{"compound": "GaAl2P2Sb", "space_group": "I-4m2", "system": "on the lattice of GaAl2P2As", "method": "PBEsol", "hole mass (harmonic mean over directions) [m_e]": 0.245}
{"compound": "B6O", "space_group": "R-3m", "system": "-1% biaxial strain in the (0001) plane", "method": "PBEsol", "remark": "doubtful", "hole mass (harmonic mean over directions) [m_e]": 0.560}
{"compound": "tetragonal magnesium mercury sulfide (MgHgS₂)", "space_group": "P4̄m2, No. 115", "system": "-1% uniaxial strain along [001]", "method": "revPBE", "hole mass (harmonic mean over directions) [m_e]": 0.399}
{"compound": "rhombohedral magnesium germanium nitride", "space_group": "R3m, No. 160", "method": "r²SCAN+rVV10", "remark": "doubtful", "hole mass (harmonic mean over directions) [m_e]": 0.548}
{"compound": "NaCl-type strontium telluride", "system": "at 2 GPa", "method": "MS2", "hole mass (harmonic mean over directions) [m_e]": 0.371}
{"compound": "BPS4", "space_group": "I-4", "method": "BLYP", "remark": "doubtful", "hole mass (harmonic mean over directions) [m_e]": 1.197}
{"compound": "trigonal yttrium aluminum nitride (YAlN₂)", "space_group": "P3m1, No. 156", "method": "rSCAN", "hole mass (harmonic mean over directions) [m_e]": 1.951}
{"compound": "bromellite (beryllium oxide)", "method": "LDA", "hole mass (harmonic mean over directions) [m_e]": 1.053}
{"compound": "magnesite (MgCO3)", "space_group": "R-3c", "system": "-0.5% biaxial strain in the (0001) plane", "method": "PBE+D4", "hole mass (harmonic mean over directions) [m_e]": 3.326, "energy relative to the unstrained cell [meV/atom]": 0.385, "mean in-plane stress, positive in tension [GPa]": -1.342}
{"compound": "zinc-blende SiGe", "space_group": "F4̄3m, No. 216", "system": "+1% biaxial strain in the (001) plane", "method": "LDA", "hole mass (harmonic mean over directions) [m_e]": 0.155, "energy relative to the unstrained cell [meV/atom]": 2.067, "mean in-plane stress, positive in tension [GPa]": 1.585}
{"compound": "tetragonal SnSiO₄", "space_group": "I4̄, No. 82", "system": "on the lattice of GeSiO4", "method": "PBEsol", "remark": "doubtful", "hole mass (harmonic mean over directions) [m_e]": 3.163}
{"compound": "AlBN2", "space_group": "P-4m2", "system": "-2% biaxial strain in the (110) plane", "method": "optB88-vdW", "hole mass (harmonic mean over directions) [m_e]": 0.728, "energy relative to the unstrained cell [meV/atom]": 10.04, "mean in-plane stress, positive in tension [GPa]": -9.937}
{"compound": "MgZnSe2", "space_group": "R-3m", "system": "+2.25% shear strain between [11-20] and [0001]", "method": "PBEsol", "remark": "doubtful: the gap is so narrow that the bands may be inverted", "hole mass (harmonic mean over directions) [m_e]": 0.533}
{"compound": "chalcopyrite lithium gallium telluride", "method": "PBEsol", "hole mass (harmonic mean over directions) [m_e]": 0.332, "shear modulus (Hill average) [GPa]": 12.40, "Young's modulus (Hill average) [GPa]": 32.64, "elastic constant C11 [GPa]": 40.74, "elastic constant C12 [GPa]": 20.12, "elastic constant C13 [GPa]": 25.91}
{"compound": "antifluorite potassium selenide", "method": "PBEsol", "remark": "doubtful", "hole mass (harmonic mean over directions) [m_e]": 2.796}
{"compound": "wurtzite ZnO", "space_group": "P63mc", "system": "+3.6% biaxial strain in the (0001) plane, other dimensions held", "expt.": "unstrained ZnO (wurtzite, P63mc): hole mass = 0.59 m_e", "method": "WC", "hole mass (harmonic mean over directions) [m_e]": 0.356, "energy relative to the unstrained cell [meV/atom]": 29.76, "mean in-plane stress, positive in tension [GPa]": 10.21}
{"compound": "ilmenite magnesium metastannate", "method": "PBEsol", "hole mass (harmonic mean over directions) [m_e]": 1.813, "shear modulus (Hill average) [GPa]": 78.68, "Young's modulus (Hill average) [GPa]": 201.4, "elastic constant C11 [GPa]": 289.0, "elastic constant C12 [GPa]": 124.2}
{"compound": "tetragonal yttrium lutetium vanadium oxide (YLuV₂O₈)", "space_group": "I4̄m2, No. 119", "method": "PBEsol", "remark": "doubtful", "hole mass (harmonic mean over directions) [m_e]": 5.026}
{"compound": "monoclinic SrBaNBr", "space_group": "P2/m, No. 10", "method": "LDA", "remark": "doubtful", "hole mass (harmonic mean over directions) [m_e]": 1.361}
{"compound": "tetragonal bismuth oxyselenide", "space_group": "I4/mmm, No. 139", "expt.": "hole mass = 0.3 m_e (single crystal, transverse, ARPES)", "method": "PW91", "hole mass (harmonic mean over directions) [m_e]": 0.490}
{"compound": "BN", "space_group": "P-6m2", "system": "-4.5% biaxial strain in the (0001) plane", "method": "r²SCAN", "remark": "doubtful", "hole mass (harmonic mean over directions) [m_e]": 0.883}
{"compound": "tetragonal scandium aluminum nitride (Sc₂AlN₃)", "space_group": "I4/mmm, No. 139", "system": "+3% uniaxial strain along [001]", "method": "revPBE", "hole mass (harmonic mean over directions) [m_e]": 0.338, "energy relative to the unstrained cell [meV/atom]": 7.365, "uniaxial stress, positive in tension [GPa]": 7.014}
{"compound": "tetragonal Al₂PSb", "space_group": "P4̄m2, No. 115", "system": "at 1 GPa", "method": "PBE+D3", "hole mass (harmonic mean over directions) [m_e]": 0.241}
{"compound": "antifluorite rubidium selenide", "system": "+1.2% biaxial strain in the (001) plane", "method": "PBEsol", "remark": "doubtful", "hole mass (harmonic mean over directions) [m_e]": 2.373}
{"compound": "T2-Al₂MgC₂", "space_group": "P3̄m1, No. 164", "system": "+1.6% biaxial strain in the (11-20) plane", "method": "SCAN", "remark": "doubtful", "hole mass (harmonic mean over directions) [m_e]": 0.601}
{"compound": "rock-salt potassium fluoride", "method": "PBEsol+D3", "remark": "doubtful", "hole mass (harmonic mean over directions) [m_e]": 2.622}
{"compound": "6H-SiC", "space_group": "P63mc", "system": "-1.5% uniaxial strain along [0001]", "expt.": "unstrained SiC (6H, P63mc): hole mass = 1 m_e", "method": "r²SCAN", "hole mass (harmonic mean over directions) [m_e]": 0.501, "energy relative to the unstrained cell [meV/atom]": 4.382, "uniaxial stress, positive in tension [GPa]": -8.810}
{"compound": "antifluorite Li2Se", "space_group": "Fm-3m", "system": "at 1.5 GPa", "method": "PBE", "hole mass (harmonic mean over directions) [m_e]": 0.560}
{"compound": "cadmium telluride", "system": "+1.2% biaxial strain in the (001) plane", "expt.": "unstrained CdTe (zincblende, F-43m): hole mass = 0.63 m_e (300 K)", "method": "PBE", "hole mass (harmonic mean over directions) [m_e]": 0.122, "energy relative to the unstrained cell [meV/atom]": 1.175, "mean in-plane stress, positive in tension [GPa]": 0.425}
{"compound": "rock-salt CsF", "space_group": "Fm-3m", "system": "-3% biaxial strain in the (001) plane", "method": "PBEsol", "hole mass (harmonic mean over directions) [m_e]": 1.567, "energy relative to the unstrained cell [meV/atom]": 10.77, "mean in-plane stress, positive in tension [GPa]": -2.151}
{"compound": "cubic lithium antimonide", "space_group": "Fm3̄m, No. 225", "system": "+1.6% biaxial strain in the (001) plane, other dimensions held", "method": "PBEsol+D3(BJ)", "hole mass (harmonic mean over directions) [m_e]": 0.268, "energy relative to the unstrained cell [meV/atom]": 2.302, "mean in-plane stress, positive in tension [GPa]": 1.375}
{"compound": "tetragonal rubidium azide", "space_group": "P4/mmm, No. 123", "system": "at 8 GPa", "method": "PBEsol", "remark": "doubtful", "hole mass (harmonic mean over directions) [m_e]": 1.583}